DFT-r2SCAN gives rhombohedral NiTeSe$_2$ (R-3m, #166) an occupation n_3d per Ni atom of 8.6, an occupied Ni 3d band center relative to the Fermi level of -2.50 eV, an occupation n_5s per Te atom of 2.0, an occupied Te 5s band center relative to the Fermi level of -11.06 eV, an occupation n_5p per Te atom of 3.8 and an occupied Te 5p band center relative to the Fermi level of -2.79 eV.
r2SCAN+U gives CaBiCrO5 (Pbca) a cell volume per atom of 14.6 Å3/atom.
DFT-r2SCAN predicts that orthorhombic intermetallic SrRh$_2$Al$_3$ (Cmcm, #63) has a real part of the dielectric function at 633 nm of -7.4 and a dielectric loss factor ε″ at 633 nm wavelength of 12.
r2SCAN+U predicts that MnO(OH) (Pnma) has a bulk modulus of 96 GPa. In the lab, it shows a bulk modulus of 84 GPa (powder, energy-dispersive XRD in a multi-anvil press).